Nb2P4O15 (space group P21), electrons by r2SCAN with spin–orbit coupling (remark: The electrons are so heavy that they may hop rather than move in bands, which the calculation assumes) => thermopower S with 1e+18 carriers/cm³ at 300 K -666 μV K⁻¹, thermopower S with 1e+19 carriers/cm³ at 300 K -468 μV K⁻¹, thermopower S with 1e+20 carriers/cm³ at 300 K -269 μV K⁻¹, thermopower S with 1e+21 carriers/cm³ at 300 K -68 μV K⁻¹
monoclinic LaCrO5H (space group P21/c) by r2SCAN meta-GGA => volume per atom 13 Å^3/atom; vs measured: volume = 13.08 Å³/atom (diffraction)
Ba2YGeS5 (space group Cmc21) by r2SCAN with spin–orbit coupling (remark: The undoped crystal's own electrons and holes change the coefficient by 10 μV/K or more up to 10²¹ per cm³ at 300 K, up to 10²¹ at 600 K and up to 10²¹ at 900 K, and the second set's often at heavier doping and lower temperature too. Those values, of which some even have their sign reversed, hang on the overlap, and on giving electrons and holes the same relaxation time. r2SCAN can close a real gap. HSE06 gives these bands no gap) => intrinsic thermopower at 300 K with a scattering rate proportional to the density of states 0 μV K⁻¹, intrinsic thermopower at 600 K with a scattering rate proportional to the density of states 0 μV K⁻¹, intrinsic thermopower at 900 K with a scattering rate proportional to the density of states 1 μV K⁻¹
NiNb<sub>3</sub>Se<sub>6</sub> (space group P6<sub>3</sub>22) by r2SCAN meta-GGA => theoretical energy gap 0.0 eV